Calculated properties

We ran HSE03 on zinc-blende aluminium nitride (-1% biaxial strain in the (001) plane) and found that its calculated min. direct gap is 5.400 eV. In experiments on AlN (F-43m), the smallest direct gap is 5.93 eV (film, spectroscopic ellipsometry).
We ran MS2 on rhombohedral perovskite CuLaO$_{3}$ (+2.4% uniaxial strain along [11-20], other dimensions held) and found that its density of states within about 0.2 eV of the Fermi energy is 0.263 states/eV per atom.
We ran GGA-PBEsol on GeSi$_{2}$ in I4$_{1}$/amd and found that its average volume per atom is 21 Å³ per atom.
We ran GGA-PBEsol on CoNi$_{3}$ in R$\bar{3}$m and found that its lowest zone-centre optic mode frequency (negative when imaginary) is 111.7 cm⁻¹.
When CdMgSSe in P1 is calculated with GGA-PBEsol, the shear sound speed (polycrystalline) is 1.924 km/s and the θ$_{D}$^el is 222.0 K.
We ran GGA-PBEsol on Ir$_{2}$NiPt in I$\bar{4}$m2 (+1.5% biaxial strain in the (001) plane, other dimensions held) (remark: without LO-TO splitting) and found that its top zone-centre optical mode is 211 cm⁻¹.
We ran PET-OMat-S (machine-learned potential) on AgHgInSe$_{3}$ in Cm and found that its incompressibility is 43 GPa.
When ordered Zr$_{0.5}$Ti$_{0.5}$Te$_{2}$ in P2/m (+1.8% shear strain between [010] and [100]) is calculated with DFT-LDA, the lowest zone-centre optic mode frequency (negative when imaginary) is 83.40 cm⁻¹.